formula  space group  system  functional  remark  result  lab value
kesterite ZnAg2GeSe4  -  -  HSE  -  theoretical band gap 1.26 eV  -
orthorhombic Cu2GeSTe2  Imm2  uniaxial [001] strain of +3%  r2SCAN+D3(BJ)-ATM+SOC  -  volume 23.6 Å³ per atom  -
tetragonal Ag7Co  I4/mmm  -  optB86b-vdW  not the ground state; doubtful: it includes the strain energy of another functional's geometry  energy of formation 0.18 eV per atom  -
orthorhombic ordered Mg0.5Zn0.5O  Pmn2_1  -0.8% isotropic strain within the (001) plane  DD-r2SCANH  -  theoretical smallest direct gap 4.720 eV  Mg0.5Zn0.5O (alloy, P63mc): band gap 4.5 eV (film)
rhombohedral SrGeF6  R-3m  -  GGA-PBEsol  -  hole mass (harmonic mean over directions) 2.801 m_e; shear modulus (Hill average) 22.26 GPa; Young's modulus (Hill average) 59.76 GPa; elastic constant C11 82.51 GPa; elastic constant C12 56.03 GPa  -
orthorhombic ordered Sn0.25Si0.75  Imm2  uniaxial [001] strain of +0.8%  HSE  -  lowest optical phonon at the zone centre (negative if imaginary) 51.40 cm⁻¹  -
orthorhombic NbTa2Cs3O9  Cmmm  -  SevenNet-l3i5 (machine-learned potential)  without LO-TO splitting  top optical phonon 661 cm⁻¹  -
Pb5CdS6  C2/m  -  r²SCAN  without LO-TO splitting  top optical phonon 248 cm⁻¹  -
trigonal Pt2TiSe6  P-3m1  at 4 gigapascals  rev-vdW-DF2  -  theoretical band gap 0.00 eV  -
hexagonal AlZnMg2  P6_3/mmc  -  optB88-vdW  -  theoretical band gap 0.00 eV  -
orthorhombic PdIrO4  Cmmm  +2.25% isotropic strain within the (001) plane  GGA-PBEsol  doubtful  lowest optical phonon at the zone centre (negative if imaginary) -123.4 cm⁻¹  -
Mo4MgGeC2  P-6m2  -  r2SCAN+SOC  -  volume 13.8 Å³ per atom  -
cubic CuPd2Ga  Fm-3m  -  HSE  -  lowest optical phonon at the zone centre (negative if imaginary) 138.3 cm⁻¹  -
Sr2CdIn3  Cm  -  PET-OMat-S (machine-learned potential)  -  lowest optical phonon at the zone centre (negative if imaginary) 50.53 cm⁻¹  -
tetragonal NiCo2W  P4/mmm  -  r2SCAN-L  -  density of states within about 0.2 eV of the Fermi level 0.558 states/eV per atom; mean Fermi velocity 2.278 10⁵ m/s  -
ZnAu3  Pm-3m  -  PET-OMAD-S (machine-learned potential)  -  lowest optical phonon at the zone centre (negative if imaginary) 68.87 cm⁻¹  -
rhombohedral InHgSbSe  R3m  -  r²SCAN  -  elastic constant C44 16.47 GPa; Poisson's ratio (Hill average) 0.318; longitudinal speed of sound in a polycrystal 3.205 km/s; transverse speed of sound in a polycrystal 1.656 km/s; elastic Debye temperature 172.7 K  -
trigonal SrGeV2O8  P-3  -  GGA-PBEsol  -  volume 13.7 Å³ per atom  -
Ca2VO4  I4/mmm  -  PBEsol+DMFT  -  largest lasting moment of a d shell in the paramagnet 0.624 μB; largest instantaneous moment of a d shell 1.571 μB; mass enhancement of the quasiparticles 1.999  -
cubic BiPdSc  F-43m  with the lattice vectors of LaPdBi  HSE  -  theoretical band gap 0.00 eV  -
tetragonal ordered AlP0.75As0.25  P-4m2  uniaxial [100] strain of +0.8%  OFR2  -  volume 21.0 Å³ per atom  -
trigonal WAl2O6  P-31m  -  PET-MAD-S 1.6 (machine-learned potential)  -  elastic constant C44 218.2 GPa; Poisson's ratio (Hill average) 0.224; longitudinal speed of sound in a polycrystal 8.580 km/s; transverse speed of sound in a polycrystal 5.117 km/s; elastic Debye temperature 801.6 K  -
monoclinic Cs5H3F2  C2/m  +1.2% isotropic strain within the (001) plane  r²SCAN  -  lowest optical phonon at the zone centre (negative if imaginary) 35.17 cm⁻¹; mean electronic relative permittivity 2.620; long-wavelength refractive index (mean over directions) 1.619  -
Nb7Mo  P4/mmm  -  MS-B86bl  -  density of states within about 0.2 eV of the Fermi level 1.305 states/eV per atom  -